Calculated properties

MgLaRhSi2 (No. 119) by MACE-MPA-0 (machine-learned potential) → volume 19 Å³ per atom
BaPtZn (No. 194) by PBEsol → volume 25 Å³ per atom
Ca4HgO5 (I4/m) by r²SCAN → volume 14 Å³ per atom
RbLiCdF6 (No. 149) by r²SCAN → volume 17 Å³ per atom
Cs2HgSnTe4 (No. 121) by LDA → volume 36 Å³ per atom
AsAt3 (No. 148), at 3 GPa by HSE06+D3 → volume 35 Å³ per atom
Li3CuAg2At6 (No. 157) by HSE06 → volume 36 Å³ per atom
half-Heusler TaFeSb, +0.8% biaxial strain in the (111) plane by PET-OMat-S (machine-learned potential) → volume 18 Å³ per atom
Pb3CdSnS5 (No. 160), +1% uniaxial strain along [0001] by r²SCAN → volume 25 Å³ per atom
VNi5 (No. 12), +0.5% uniaxial strain along [001] by MEAM (force field) → volume 12 Å³ per atom
Mo3Ru (No. 123) by LDA → volume 15 Å³ per atom
In3Ga2P3As2 (R3m) by MACE-MPA-0 (machine-learned potential) → volume 26 Å³ per atom
BaSr3Mg2As4 (No. 8) by PBEsol → volume 29 Å³ per atom
Au6Sn2Bi3Sb (Amm2) by PBEsol → volume 24 Å³ per atom
Pb3Bi2Se6 (No. 166) by r2SCAN+rVV10+SOC → volume 29 Å³ per atom
TiRuTe (No. 216) by PBEsol → volume 19 Å³ per atom
Ca2PtGaO6 (R-3), at 8 GPa by PBEsol → volume 11 Å³ per atom
Fr4ZnAsP (No. 160) by PBEsol → volume 44 Å³ per atom
Gd2Co2Si5Ge (No. 38) by HSE03 → volume 16 Å³ per atom
Ga2PbBr6 (No. 146), -4.5% biaxial strain in the (0001) plane by rVV10 → volume 31 Å³ per atom
CdCo2P2 (I4/mmm), +1.5% biaxial strain in the (100) plane by vdW-DF3-opt1 → volume 13 Å³ per atom
Ga4AlAsSb4 (No. 160) by AM05 → volume 28 Å³ per atom
BaLa2ZnS5 (I4/mcm) by r2SCAN+D4 → volume 24 Å³ per atom; vs measured: volume = 24.20 Å³/atom (diffraction)
half-Heusler HfCoBi by r²SCAN → volume 19 Å³ per atom
Ga4TeS3 (P3m1), -1.5% biaxial strain in the (0001) plane by r2SCAN+rVV10 → volume 23 Å³ per atom
Si6GeCSn4 (No. 5), -1.2% biaxial strain in the (001) plane by PET-MAD-S 1.6 (machine-learned potential) → volume 22 Å³ per atom
Hf3ZrTa4N4 (No. 107) by PBEsol → volume 14 Å³ per atom
LiKMoO4 (No. 82) by PBEsol → volume 19 Å³ per atom
LaZnGa (Imm2) by HSE06 → volume 23 Å³ per atom
HfNbTiN3 (No. 149) by r²SCAN → volume 11 Å³ per atom
MnCo2Al (No. 225), +0.8% biaxial strain in the (001) plane by r²SCAN → volume 11 Å³ per atom
GaAl2N3 (No. 139) by PBEsol → volume 9 Å³ per atom